compound  symmetry  case  expt.  functional  remark  result
hexagonal BaCuSi  P63/mmc  -  -  vdW-DF3-opt2  -  density of electronic states g(E) within roughly 0.2 eV on either side of the Fermi level 0.697 states/eV per atom
Au2AgZn  Fm-3m  at 16 GPa  -  CHGNet 0.3.0 (machine-learned potential)  without LO-TO splitting  highest phonon wavenumber at q = 0 (without LO–TO splitting) 152 cm-1
rhombohedral Cs2K2ZnP2  R-3m  (11-20) biaxial strain, ε = -0.75%  -  DFT (PBEsol)  -  lowest Γ-point phonon frequency excluding acoustic modes (imaginary reported as negative) 40.57 cm-1; direction-averaged optical dielectric constant 5.069; static refractive index n(0) averaged over directions 2.251
monoclinic Mo2ReS5Te  Cm  -  -  HSE06+D3(BJ)  -  formation energy -0.75 eV atom⁻¹
monoclinic Au2HgSiS2Se2  C2  -  -  DFT (r2SCAN)  -  computed lowest direct bandgap 1.945 eV
tetragonal BeCuAgGeSe4  I-4  -  -  PET-OMat-S (machine-learned potential)  -  V/N 22.3 Å3/atom
cubic NbFe5  F-43m  under 6 GPa pressure  -  DFT (r2SCAN)  -  V/N 12.5 Å3/atom
tetragonal MgAg2SiS4  I-42m  under 1 GPa pressure  -  DFT-LDA  -  total (electronic + ionic) dielectric constant 8.4
TiNbZn2  P4/mmm  +2% uniaxial strain along [100]  -  HSE12  -  V/N 15.7 Å3/atom
Cd2Ge2AsP2Sb  C2  on the lattice of Cd2Sn2AsP2Sb  -  DFT (r2SCAN)  -  mean distance to the closest neighbouring atom 2.560 Å; mean distance d_avg of the 4 nearest atoms from the Ge site 2.541 Å
cubic Sr8IrRu3  Pm-3m  -  -  PET-OMat-S (machine-learned potential)  -  Hill shear modulus 15.16 GPa; polycrystalline Young's modulus (Hill) 39.18 GPa; maximum phonon frequency at Γ (simulation cell) 147.6 cm-1; isotropic Poisson ratio (VRH) 0.292; longitudinal sound velocity vl (polycrystalline) 3.169 km s⁻¹; transverse sound velocity vt of the polycrystalline aggregate 1.716 km s⁻¹
CoBi  P63/mmc  -  -  DFT (PBEsol)  -  Debye temperature (elastic) 280.1 K
TiClI3  P63mc  at 3 GPa  -  optB88-vdW  -  computed VBM–CBM gap 1.31 eV
VAu3  I4/mmm  -  -  hybrid DFT (HSE06)  not the ground state  lowest Γ-point phonon frequency excluding acoustic modes (imaginary reported as negative) 37.35 cm-1
ZnSe  -  uniaxial strain ε = -1.5% along [001]  unstrained ZnSe (zinc blende, F-43m): highest zone-centre phonon = 205 cm⁻¹ (powder, 300 K, Raman scattering)  DFT (PBEsol)  without LO-TO splitting  highest phonon wavenumber at q = 0 (without LO–TO splitting) 211 cm-1
V2MoCo9  P-3m1  -  -  r2SCAN+rVV10  -  V/N 10.7 Å3/atom
tetragonal TiMoN  P4/nmm  -  -  optB88-vdW  without LO-TO splitting  highest phonon wavenumber at q = 0 (without LO–TO splitting) 613 cm-1
Na2GeMoN4  I-4  +1.6% uniaxial strain along [001], other dimensions held  -  DFT (r2SCAN)  -  mean distance to the closest neighbouring atom 2.007 Å; minimum first-shell distance around Ge 1.847 Å; maximum first-shell bond length around germanium 1.847 Å
Zr2S3Te  P3m1  -  -  rVV10  -  bulk modulus K 35 GPa
monoclinic In2Ga2PSb3  Cm  -  -  DFT (r2SCAN)  doubtful: the gap is so narrow that the bands may be inverted  mh* (harmonic average over directions) 0.056 m₀
rhombohedral AgIn2BiI6  R3  -  -  HISS  -  conduction-band effective mass 0.40 m₀
tetragonal AuAg4  I4/m  under 5 GPa pressure  -  PET-OMat-S (machine-learned potential)  -  lowest Γ-point phonon frequency excluding acoustic modes (imaginary reported as negative) 90.74 cm-1
hexagonal Tl3AsO4  P63  -  -  DFT (r2SCAN)  -  total (electronic + ionic) dielectric constant 12.1
monoclinic K2AuCuS2  C2/m  -  -  r2SCAN+D3(BJ)  -  lowest Γ-point phonon frequency excluding acoustic modes (imaginary reported as negative) 40.88 cm-1; direction-averaged optical dielectric constant 4.699; static refractive index n(0) averaged over directions 2.168